Calculated properties

1. Y₂Cr₅Ga₉ (No. 139): DFT (PBE) magnetic moment per atom 0.61 Bohr magnetons per atom
2. HfSiC₂ (No. 115): RPBE formation energy -0.02 eV atom⁻¹
3. ordered Ge₀.₅Sn₂.₅N₄ (No. 82): PET-OMat-S (machine-learned potential) bulk modulus 90 GPa
4. Ni₂AlAs (No. 31): DFT (PBE) unit cell dimension a 3.511 Å, b-axis length 5.393 Å, cell parameter along the c axis 5.730 Å, calculated density 6.712 g/cc, average nearest-neighbor distance ⟨d_NN⟩ 2.370 Å, smallest first-neighbour distance of aluminum 2.393 Å
5. TaMnB₄ (No. 160), biaxially strained by -1% in the (0001) plane: DFT (PBE) magnetic moment per atom 0.22 Bohr magnetons per atom
6. zinc-blende AlP (F-43m), +1.6% biaxial strain in the (111) plane, other dimensions held: hybrid DFT (HSE06) theoretical E_gap 2.35 eV; vs expt.: unstrained AlP (F-43m): band gap = 2.45 eV (300 K)
7. Ti₂Rh₅Ni₂Al₅ (No. 99): DFT (PBEsol) calculated density 7.777 g/cc, average nearest-neighbor distance ⟨d_NN⟩ 2.552 Å, unit cell dimension a 2.917 Å, cell parameter along the c axis 21.64 Å, mean Ni-site bond distance (CN = 8) 2.526 Å
8. Al₆Se₅S, two-dimensional crystal: SCAN EA 3.80 eV
9. FeIrP (No. 38), ε_biax = -3% in the (001) plane, all other strains zero: PET-OMat-S (machine-learned potential) energy difference ΔE with respect to the unstrained lattice 35.97 meV atom⁻¹, ⟨σ_∥⟩ (tension positive) -16.71 GPa
10. ordered Al₀.₅In₀.₅ (No. 123): DFT (r2SCAN) atomic volume 21.2 Å3/atom
11. tetragonal scheelite BVO, initialized in the C2/c phase: DFT (PBE) (remark: without LO-TO splitting) top zone-centre optical mode 790 1/cm; vs expt.: BiVO4 (C2/c): highest zone-centre phonon = 831 cm⁻¹ (295 K, Raman scattering)
12. Be₂LiZnAl₂ (No. 6): DFT (PBEsol) N(E) within ~0.4 eV of E_F 0.214 states/eV per atom
13. ordered In₀.₈Ga₀.₂P₀.₈As₀.₂ (No. 8), biaxially strained by -2% in the (001) plane: DFT (PBEsol) maximum first-shell As–neighbour separation r_max 2.602 Å, (001) out-of-plane strain 1.986 %
14. germanium monotelluride (No. 216): DFT (PBE) E − E_rocksalt 231.1 meV atom⁻¹
15. Hf3TiC4 (Cmmm), +1.5% shear strain between [010] and [100]: DFT (PBE) N(E) within ~0.2 eV of E_F 0.145 states/eV per atom, energy difference ΔE with respect to the unstrained lattice 1.414 meV atom⁻¹, σ_shear 2.498 GPa
16. ZnSnO3 (P2/c), -3% biaxial strain in the (001) plane: rev-vdW-DF2 theoretical E_gap 0.00 eV; vs expt.: ZnSnO3 (phase not stated): band gap = 3.5 eV (1e+20 carriers per cm³)